DFT results

Q: What does r2SCAN+rVV10 give for HfTe2 (P-3m1, trigonal)?
A: The V/N is 30.8 A^3/atom.

Q: What does MACE-MPA-0 (machine-learned potential) give for Ba2SrWO6 (R-3, rhombohedral)?
A: The V/N is 16.6 A^3/atom.

Task: estimate the GGA-PBEsol result for ordered Sn0.25Ge0.75S0.25Se0.75 (Pmm2, orthorhombic) (-1.5% [001] uniaxial strain).
Answer: V/N 22.1 A^3/atom

Task: estimate the PBE+U result for MnBiBO4 (Cmce).
Answer: V/N 14.8 A^3/atom

Q: What does PET-OMAD-S (machine-learned potential) give for LiNbO3 (P21/c) (-2.25% uniaxial strain along [100])?
A: The V/N is 11.8 A^3/atom.
In experiments on unstrained LiNbO3 (R3c), the volume is 10.62 Å³/atom (293 K, diffraction).

Q: What does GFN1-xTB (tight binding) give for InGa3Al2P2As4 (P1, triclinic) (+1% [100] uniaxial strain)?
A: The V/N is 23.1 A^3/atom.

Task: estimate the PET-OMat-S (machine-learned potential) result for Ga5AlP4As2 (P3m1, trigonal) (-1.6% [11-20] uniaxial strain).
Answer: V/N 22.0 A^3/atom

Q: What does PET-OMat-S (machine-learned potential) give for ordered Cs0.5Na0.5Cl (Cmcm, orthorhombic)?
A: The V/N is 32.4 A^3/atom.

Task: estimate the PET-OMat-S+D3(BJ) (machine-learned potential) result for ordered MoS0.5Se1.5 (P-6m2, hexagonal).
Answer: V/N 19.2 A^3/atom

Q: What does GGA-PBE give for GeHfO3 (Amm2, orthorhombic) (6 GPa)?
A: The V/N is 13.7 A^3/atom.

Task: estimate the GGA-PBE result for NiS (R-3m).
Answer: V/N 13.3 A^3/atom
In the lab, NiS (R3m) shows a volume of 14.02 Å³/atom (diffraction).

Task: estimate the GGA-PBE result for Ru5Rh (P-3m1, trigonal).
Answer: V/N 13.8 A^3/atom

Task: estimate the GGA-PBE result for BaSnO3 (P63/mmc, hexagonal).
Answer: V/N 17.0 A^3/atom
Experimentally, BaSnO3 (Pm-3m) has a volume of 13.87 Å³/atom (diffraction).

Task: estimate the GGA-PBEsol result for Ba2PCl (R-3m, rhombohedral) (-0.8% [11-20] uniaxial strain).
Answer: V/N 33.8 A^3/atom
When unstrained Ba2PCl (R-3m) is measured, the volume is 35.15 Å³/atom (diffraction).

Task: estimate the GGA-PBE result for defect chalcopyrite ZnGa2S4.
Answer: V/N 21.8 A^3/atom

Task: estimate the PET-OMat-S+D3(BJ) (machine-learned potential) result for 1T-HfS2 (P-3m1) (+1.6% biaxial strain in the (0001) plane).
Answer: V/N 22.0 A^3/atom

Q: What does WC give for SnSi3O8 (Fmm2)?
A: The V/N is 20.2 A^3/atom.

Task: estimate the RPBE result for B3NPAs (P3m1).
Answer: V/N 10.9 A^3/atom

Q: What does GGA-PBE give for Ti8Al4CN3 (P2/m, monoclinic) (+3% biaxial strain parallel to (001))?
A: The V/N is 14.0 A^3/atom.

Q: What does r²SCAN give for Pb3HfTi2O9 (P-3m1)?
A: The V/N is 12.9 A^3/atom.

Task: estimate the GGA-PBE result for ordered GaAs0.5Sb0.5 (P3m1, trigonal).
Answer: V/N 26.9 A^3/atom

Task: estimate the MACE-MPA-0 (machine-learned potential) result for Al2RuFeO6 (C2/m, monoclinic).
Answer: V/N 12.6 A^3/atom

Task: estimate the SevenNet-l3i5 (machine-learned potential) result for Zr2CN (P4/mmm, tetragonal).
Answer: V/N 12.8 A^3/atom

Q: What does r²SCAN give for LiCdBi (F-43m, cubic)?
A: The V/N is 26.8 A^3/atom.